DFT results

DFT-HSE06 gives substitutional As on the Te site (next to 4 Cd) in MgCd₂Te₃ [P3m1, no. 156] (1/12 substitution) (remark: doubtful) a calculated widest DOS gap near the Fermi level EF of 1.579 eV.
DFT-r2SCAN predicts that BaMg₂Bi₂ [P-3m1, no. 164] has a calculated widest DOS gap near the Fermi level EF of 1.075 eV and a calculated occupied-unoccupied gap of 1.075 eV.
HSEsol gives an atomically thin sheet of ZrTiP₂Cl₂ a calculated widest DOS gap near the Fermi level EF of 2.459 eV and a calculated occupied-unoccupied gap of 2.459 eV.
As measured, undoped Ga2O3 (α, corundum, R-3c) has a band gap of 5.1 eV. HSE06@PBE predicts that substitutional In on the Ga site in corundum-type gallium(III) oxide (1/16 substitution) has a calculated widest DOS gap near the Fermi level EF of 3.802 eV and a calculated occupied-unoccupied gap of 3.802 eV.
HSEsol predicts that a neutral Cd-on-Mg antisite defect in MgCd₃Zn₂O₆ [P3m1, no. 156] (calculated in a cell of 48 atoms) has a calculated widest DOS gap near the Fermi level EF of 1.305 eV and a calculated occupied-unoccupied gap of 1.305 eV.
PBEsol+U predicts that SrWO4 [I41/amd] has a calculated widest DOS gap near the Fermi level EF of 4.500 eV and a calculated occupied-unoccupied gap of 4.500 eV.
HSEsol gives an atomically thin sheet of In₂TeSe a calculated widest DOS gap near the Fermi level EF of 1.794 eV and a calculated occupied-unoccupied gap of 1.794 eV.
In the lab, MgZnO2 (alloy, P63mc) shows a band gap of 4.5 eV (film). HSE06@PBE gives a neutral O vacancy defect (next to 1 Mg and 3 Zn) in MgZnO₂ [P3m1, no. 156] (calculated in a cell of 32 atoms) a calculated widest DOS gap near the Fermi level EF of 2.369 eV and a calculated occupied-unoccupied gap of 2.369 eV.